First-principles data

Compound	Symmetry	Case	Method	Result	measured
InSb₃P₂As₂	Cm	-	HSE06	calculated band gap Eg 0.0 eV	-
HP-Bi2O3	P31c	+1.6% biaxial strain in the (0001) plane	r2SCAN	unit-cell parameter a 7.928 Å; length of lattice vector c 6.075 Å; ρ 9.360 g/cm^3; ⟨dNN⟩ 2.119 Å; shortest O–neighbor distance in the first coordination shell 2.114 Å; longest O–X distance (X = first-shell neighbor) 2.402 Å	unstrained Bi2O3 (P21/c): density 9.33 g/cm³ (296.45 K)
BaB₂HfO₆	R3̄	uniaxially strained by +2% along [112̄0]	r2SCAN	cell volume per atom 13 Å^3/atom	unstrained BaB2HfO6 (R3c): volume 13.00 Å³/atom (295 K, diffraction)
ε-InSe	P6̄m2	uniaxially strained by +0.5% along [112̄0]	LDA	lowest optical phonon frequency at Γ (imaginary shown as negative) 18.05 cm^-1	-
Li₂AgAsS₄	I4̄2m	+4.5% (100) biaxial strain	PBEsol	static dielectric constant 9	-
AlPbO₃	P3̄1m	-	r2SCAN	cell volume per atom 15 Å^3/atom	-
Cu₂ZnI₄	P4̄2m	-	GFN1-xTB (tight binding)	lowest optical phonon frequency at Γ (imaginary shown as negative) 57.00 cm^-1	-
LiYTe₂	P4/mmm	-	vdW-DF-cx	D(E) averaged from about 0.2 eV below to about 0.2 eV above EF 0.229 states/eV per atom; mean carrier speed at the Fermi energy 2.908 10⁵ m/s; Hill-averaged shear modulus GH 27.10 GPa; E_Hill 69.17 GPa; elastic constant C11 77.39 GPa; elastic constant C12 45.18 GPa	-